Computed values

orthorhombic Zr₃Zn (space group Cmcm, #63) was studied in optB88-vdW, where its N(E) within ~0.2 eV of EF equals 1.338 states/eV per atom.

triclinic AuIn₃O₆ (space group P-1, #2) was studied in SOGGA11, where its harmonic average of the effective mass of holes over crystal directions equals 1.261 m0.

In the lab, unstrained CdO (Fm-3m) shows a volume of 12.95 Å³/atom (diffraction). Within SOGGA, wurtzite cadmium(II) oxide (+2% [1-100] uniaxial strain) is found to have an average volume per atom of 16 Å3/atom.

Within r2SCAN meta-GGA, wurtz-kesterite copper zinc silicon sulfide (-1.5% (001) biaxial strain) (remark: without LO-TO splitting) is found to have a highest optical phonon frequency at Γ of 525 cm^-1.

Experimentally, unstrained Bi2Te3 (R-3m) has a smallest direct gap of 0.18 eV. Within RS-DDH, rhombohedral bismuth(III) telluride (space group R-3m, #166) (-1.5% [11-20] uniaxial strain) is found to have a calculated min. direct gap of 0.676 eV.

Within r²SCAN+D4, triclinic As₂OSeS (space group P1, #1) (remark: doubtful) is found to have a harmonic average of the effective mass of holes over crystal directions of 0.440 m0.

Within DFT (PBEsol), tetragonal ordered Sn₀.₂₅Si₀.₇₅ (space group P-4m2, #115) (at p = 0.5 GPa) is found to have a lowest zone-center optical phonon frequency (negative if imaginary) of 86.48 cm^-1.

Within PET-OMat-S (machine-learned potential), orthorhombic ordered In₀.₂₅Al₀.₇₅Sb (space group Amm2, #38) is found to have a κl,avg (300 K) of 15.06 W/m-K and an average κL at 300 K (isotopically pure) of 15.23 W/m-K.

tetragonal Li₂BeSiTe₄ (space group I-4, #82) was studied in PET-OMat-S (machine-learned potential), where its formation enthalpy equals -0.5 eV atom⁻¹.

Nb3Mo5 (space group Amm2) was studied in PET-OMat-S (machine-learned potential), where its bulk elastic modulus equals 221 GPa.

tetragonal ordered Mg₀.₅Cd₀.₅Se (space group P-4m2, #115) (-3.6% equibiaxial strain in (001), other strain components zero) was studied in r2SCAN meta-GGA, where its mean NN distance equals 2.529 Å, its shortest Se nearest-neighbour distance equals 2.506 Å and its longest Se bond length in the first coordination shell equals 2.597 Å.

triclinic BiHgRbBr₃Cl₃ (space group P1, #1) was studied in LAK (remark: doubtful: it includes the strain energy of another functional's geometry), where its excess enthalpy over a mechanical mixture of P312 RbHgBiBr₆ and P312 RbHgBiCl₆ equals -7.117 meV/atom.

rhombohedral CaLi₄Sb₂ (space group R-3m, #166) was studied in r2SCAN meta-GGA, where its effective mass of electrons equals 0.38 m0.

MgCdZnO3 (space group P-3m1) was studied in SevenNet-l3i5 (machine-learned potential) (remark: without LO-TO splitting), where its highest optical phonon frequency at Γ equals 529 cm^-1.

trigonal Rh₉VHf₂ (space group P-3m1, #164) was studied in r2SCAN meta-GGA, where its average volume per atom equals 14 Å3/atom.

trigonal SnGe₂ (space group P-3m1, #164) (+1% (0001) biaxial strain) was studied in r2SCAN meta-GGA, where its out-of-plane strain normal to (0001) equals -0.390 %.

Measurements on SiC (8-layer polytype, P63mc) find a size of the birefringence of 0.0377 (doped, at 584 nm, interference fringes in a prism). Measurements on SiC (phase not stated) find an electronic permittivity of 6.7 (approximate) and a refractive index of 2.654. Within r²SCAN+D3(BJ)-ATM, 8H-SiC (space group P63mc) is found to have a lowest zone-center optical phonon frequency (negative if imaginary) of 115.1 cm^-1, a ⟨ε∞⟩ of 6.574, an isotropically averaged refractive index n(λ → ∞) of 2.564 and a signed birefringence (nε − nω) of 0.031.

Within HSE06 hybrid DFT, Eu2O2S (space group P-3m1) is found to have a largest local magnetic moment (spin contribution) of 5.970 Bohr magnetons.

SrMgAu2Si2 (space group P-3m1) (on the lattice of SrMgCu2Si2) was studied in DFT (PBEsol), where its N(E) within ~0.2 eV of EF equals 0.343 states/eV per atom.

tetragonal NiLiP (space group P4/nmm, #129) (fixed RhNiP cell) was studied in r2SCAN meta-GGA, where its (ρλ)_c equals 11.34 10⁻¹⁶ Ω m².

orthorhombic InPt₂Zr (space group Pmmm, #47) was studied in HSE06 hybrid DFT, where its formation enthalpy equals -0.9 eV atom⁻¹.

Within PBE0, rhombohedral TiLa₂CaO₆ (space group R3, #146) is found to have a calculated VBM–CBM gap of 6.0 eV.

trigonal Mn₂EuSb₂ (space group P3m1, #156) was studied in r2SCAN meta-GGA, where its lowest zone-center optical phonon frequency (negative if imaginary) equals 69.62 cm^-1.

Within DFT (PBEsol), Sr2CdPbS4 (space group P2/m) is found to have a formation enthalpy of -1.3 eV atom⁻¹.

rhombohedral NiPt₂CoSi₂ (space group R3m, #160) (+0.75% (0001) biaxial strain) was studied in r2SCAN meta-GGA, where its lowest zone-center optical phonon frequency (negative if imaginary) equals 101.0 cm^-1.

Within DFT (PBEsol), tetragonal Ag₂CaSi₂ (space group I4/mmm, #139) is found to have a (ρλ)_c of 11.59 10⁻¹⁶ Ω m².

tetragonal Ru₄FeMnTi₂ (space group I4/mmm, #139) was studied in r2SCAN meta-GGA, where its average volume per atom equals 14 Å3/atom.

Pt3Se6S2 (space group P1) was studied in r2SCAN meta-GGA (remark: doubtful: the cell and its end members may not have kept one structure), where its excess enthalpy over a mechanical mixture of R-3 Pt₃Se₈ and R-3 Pt₃S₈ equals 4.525 meV/atom.

tetragonal potassium monoxide (space group P4₂/mnm, #136) was studied in WC, where its effective mass of electrons equals 0.39 m0.

In the lab, unstrained GeS (Pnma) shows a volume of 20.48 Å³/atom (diffraction). α-germanium monosulfide (-0.8% [001] uniaxial strain) was studied in DFT-LDA (remark: doubtful: it relaxed to a cell whose proportions differ from the given one's by over 8%), where its average volume per atom equals 19 Å3/atom.

tetragonal Ru₃Nb₂Mg (space group P4/mmm, #123) was studied in HSE06 hybrid DFT, where its lowest zone-center optical phonon frequency (negative if imaginary) equals 100.2 cm^-1.

tetragonal NbTi₂Si₂ (space group P4/mbm, #127) (+3% [110] uniaxial strain) was studied in PET-OMat-S (machine-learned potential), where its strain energy per atom equals 10.28 meV/atom and its stress along the uniaxial loading direction (positive for tension) equals 7.021 GPa.